DFT results

With Tersoff (force field), we obtain for wurtzite zinc oxide (-0.75% uniaxial strain along [11-20]) an atomic volume of 11.8 A^3/atom. When unstrained ZnO (P63mc) is measured, the volume is 11.90 Å³/atom (298 K, diffraction). With PBE+D3(BJ), we obtain for GePtS2Se2 (P3m1) an a of 3.590 Å, a cell parameter along the c axis of 21.57 Å, a mass density of 6.756 g cm⁻³, a mean nearest-neighbour distance of 2.469 Å, a d_min(Ge–first shell) of 2.471 Å and a maximum first-shell Ge–neighbour separation r_max of 2.564 Å.